Calculated properties

| Formula | Symmetry | System | experimental value | Functional | Remark | Result |
|---|---|---|---|---|---|---|
| ordered Zr0.25Hf0.75C | Pmmm, #47 | constrained to the ZrNb3C4 lattice | - | DFT (r2SCAN) | - | phonon-limited resistivity at 300 K 11.1 μΩ cm |
| Lu2Sn2O7 (lutetium stannate) | C2/m, #12 | - | - | hybrid DFT (HSE06) | - | volume 15.5 Å³ per atom |
| ordered SnCl1.5Br0.5 | Cmcm, #63 | - | - | DFT (LDA) | - | volume 30.6 Å³ per atom |
| A15 V3Ir | - | [001]–[110] shear strain: +2.25% | - | LAK | - | density of states within about 0.2 eV of the Fermi level 0.447 states/eV per atom |
| AlGa2 | Fd-3m, #227 | - | - | DFT-PBEsol | - | lowest optical phonon at the zone centre (negative if imaginary) -65.36 cm⁻¹ |
| GaPS2Se2 | P1, #1 | constrained to the AlPS2Se2 lattice | - | hybrid DFT (HSE06) | - | calculated band gap 2.89 eV |
| ZnGa2SnN4 | I-42m, #121 | - | - | evGW0@PBEsol | - | calculated smallest direct gap 1.808 eV |
| CoPt2 | Immm | - | - | EAM (force field) | - | lowest optical phonon at the zone centre (negative if imaginary) 93.44 cm⁻¹ |
| Pt2Te2Cl3F | P1, #1 | - | - | r2SCAN+rVV10 | - | hole mass (harmonic mean over directions) 1.148 m_e; shear modulus (Hill average) 13.41 GPa; Young's modulus (Hill average) 34.27 GPa; highest zone-centre vibration of the computed cell 350.2 cm⁻¹; Poisson's ratio (Hill average) 0.278 |
| NbPtCu2 | P4/mmm, #123 | - | - | BLYP | - | formation energy -0.02 eV per atom |
| InGa3P2As2 | P3m1, #156 | at 4 gigapascals | - | vdW-DF2 | without LO-TO splitting | highest zone-center phonon 350 cm⁻¹ |
| Pb3ZnSeTe3 | Amm2, #38 | - | - | PET-OMAD-S (machine-learned potential) | without LO-TO splitting | highest zone-center phonon 157 cm⁻¹ |
| B2 VRu | Pm-3m, #221 | under biaxial strain of -3% in the (111) plane | unstrained VRu (Pm-3m): volume 13.37 Å³/atom (diffraction) | SCAN+rVV10 | - | volume 12.7 Å³ per atom |
| LaCu2Zn2B | P4/mmm, #123 | - | - | MACE-MPA-0 (machine-learned potential) | without LO-TO splitting | highest zone-center phonon 423 cm⁻¹ |
| Ag2NaAsSe4 | I-4 | - | - | hybrid DFT (HSE06) | - | calculated smallest direct gap 1.358 eV |
| Lu2ScInO | P4/mmm, #123 | constrained to the Y2ScInO lattice | - | DFT-PBEsol | - | density of states within about 0.2 eV of the Fermi level 0.754 states/eV per atom |
| Ti5Co | P4/mmm, #123 | - | - | DFT-PBEsol | - | formation energy -0.13 eV per atom |
| La2AsS | P4/mmm | - | - | N12 | - | formation energy -1.80 eV per atom |
| HfTa4 | C2/m | - | - | DFT (r2SCAN) | - | volume 18.8 Å³ per atom |
| Y2ScAu3O6 | C2/m, #12 | - | - | MACE-MPA-0 (machine-learned potential) | - | shear modulus (Hill average) 35.67 GPa; Young's modulus (Hill average) 97.03 GPa; Poisson's ratio (Hill average) 0.360; longitudinal speed of sound in a polycrystal 4.574 km/s; transverse speed of sound in a polycrystal 2.140 km/s; elastic Debye temperature 283.7 K |
| NaAgHgGeSSe3 | P1 | +2% biaxial strain in the (010) plane | - | DFT (r2SCAN) | - | lowest optical phonon at the zone centre (negative if imaginary) 24.43 cm⁻¹ |
| OsGaTl | I4mm, #107 | - | - | DFT (r2SCAN) | doubtful | lattice constant c 9.828 Å; mean distance from the Tl site to its 10 nearest neighbours 3.038 Å |
| ScAlTa2O8 | P2/m, #10 | - | - | r2SCAN+rVV10 | - | formation energy -3.33 eV per atom |
| anti-rutile dititanium nitride | - | +1.5% uniaxial strain parallel to [110] | - | DFT (r2SCAN) | - | mean transverse strain -0.273 % |